First-principles data

Compound, Space group, experiment, Functional, Remark, Highest-frequency Γ mode without LO–TO splitting [cm^-1]
hexagonal C2GaGeV4, P-6m2, -, PET-MAD-S 1.6 (machine-learned potential), without LO-TO splitting, 682
orthorhombic BaPb4Se5, Immm, -, PET-OMat-S (machine-learned potential), without LO-TO splitting, 161
monoclinic Ge4Pd2Sr3, C2/m, -, MACE-MPA-0 (machine-learned potential), without LO-TO splitting, 200
tetragonal AlGaPd, I4mm, -, DFT-PBEsol, without LO-TO splitting, 320
Mg3Ge2, P43212, -, MACE-MPA-0 (machine-learned potential), doubtful: it relaxed to a cell whose proportions differ from the given one's by over 8%; without LO-TO splitting, 260
tetragonal AgCuMg, P4/nmm, -, PET-MAD-S 1.6 (machine-learned potential), without LO-TO splitting, 259
rhombohedral AuBi8Ni3, R-3, -, MACE-MPA-0 (machine-learned potential), without LO-TO splitting, 184
YRh2Ga2, P4/nmm, -, DFT-PBEsol, without LO-TO splitting, 272
hexagonal CLa3Sb, P6_3/mmc, -, DFT-PBEsol, without LO-TO splitting, 507
tetragonal Ag4AlAu5, P4/mmm, -, PET-MAD-S 1.6 (machine-learned potential), without LO-TO splitting, 270
TaWMo4, Cmmm, -, PET-OMat-S (machine-learned potential), without LO-TO splitting, 266
monoclinic HfNb2Se6, C2/m, -, rVV10, without LO-TO splitting, 265
Ti2NbZn, I4/mmm, -, PET-MAD-S 1.6 (machine-learned potential), without LO-TO splitting, 271
orthorhombic BiNbO4, Cmc2_1, "BiNbO4 (Pnna): highest zone-centre phonon 894 cm⁻¹ (powder, Raman scattering at room temperature)", DFT-PBEsol, without LO-TO splitting, 857
tetragonal Sb2SnSr2, P4/mbm, -, DFT-PBEsol, without LO-TO splitting, 153
hexagonal GePt2Sr, P6_3/mmc, -, DFT-PBEsol, without LO-TO splitting, 208
tetragonal GeScSm, I4/mmm, -, MACE-MPA-0 (machine-learned potential), without LO-TO splitting, 204
tetragonal AuNiPd2, P4/mmm, -, MACE-MPA-0 (machine-learned potential), without LO-TO splitting, 214
hexagonal GeHf3Si2Ti3, P-62m, -, DFT-PBEsol, without LO-TO splitting, 363
InGa3AlP5, Imm2, -, DFT-r2SCAN, without LO-TO splitting, 453
Ba2PtCu, R3m, -, DFT-PBEsol, without LO-TO splitting, 168
orthorhombic AsGa3In2Sb4, Imm2, -, DFT-PBEsol, without LO-TO splitting, 222
orthorhombic ScSe5, Cmcm, -, rVV10, without LO-TO splitting, 303
orthorhombic As2BaMgSr, Cmc2_1, -, DFT-PBEsol, without LO-TO splitting, 271
rhombohedral Al4CoIrRh2, R-3m, -, SevenNet-0 (machine-learned potential), without LO-TO splitting, 289
orthorhombic Rh3V2, Immm, -, DFT-PBEsol, without LO-TO splitting, 262
cubic RhRuSnY, F-43m, -, PET-MAD-S 1.6 (machine-learned potential), without LO-TO splitting, 202
orthorhombic AgCu9, Cmmm, -, DFT-PBEsol, without LO-TO splitting, 248
Ti2Co3Al2, R3m, -, PET-OMat-S (machine-learned potential), without LO-TO splitting, 329
tetragonal CoGe2RuY, I-4m2, -, DFT-PBEsol, without LO-TO splitting, 317
monoclinic Ga2PdY2, C2/m, -, DFT-PBEsol, without LO-TO splitting, 220
tetragonal LaMg8, I4/mmm, -, SevenNet-0 (machine-learned potential), doubtful: it relaxed to a cell whose proportions differ from the given one's by over 8%; without LO-TO splitting, 211